Y2Sb2B3N3Te6 in P3, no. 143 by HSE → calculated minimum direct band gap 0.71 eV
AgVO3 in R3c, no. 161 by r2SCAN+rVV10 → average volume per atom 11 Å3/atom [expt.: AgVO3 (C2/c): volume = 14.08 Å³/atom (diffraction)]
NbN in P-62m, no. 189, spin-orbit: if heavy by r²SCAN → ρ(300 K) for 8 nm × 8 nm wire (r2SCAN, SOC-corrected where applicable) 33.6 μΩ cm
Cs4OF2 in Cmmm by r2SCAN+rVV10 (remark: without LO-TO splitting) → ω_max(Γ) 275 cm⁻¹
chalcopyrite CuFeS2 by r²SCAN → G-modulus 27 GPa, elastic modulus 73 GPa [expt.: shear modulus = 26.94 GPa (tetragonal chalcopyrite, ceramic, 300 K, derived from ultrasonic sound velocities), Young's modulus = 69.9 GPa (tetragonal chalcopyrite, ceramic, 300 K, derived from ultrasonic sound velocities)]
AlGe2Si2As in Pmn21, no. 31 by r2SCAN+rVV10 → formation energy from the elements -0.2 eV atom⁻¹
Cu2HgSiSe3S in Cm, no. 8 by r²SCAN → G-modulus 27 GPa, elastic modulus 71 GPa
HfTaC2 in R-3m, no. 166 by Meep, on r2SCAN → contrast of the reticle's dense line/space pattern 96.9 %, mask's best-focus shift between two pitches 5.1 nm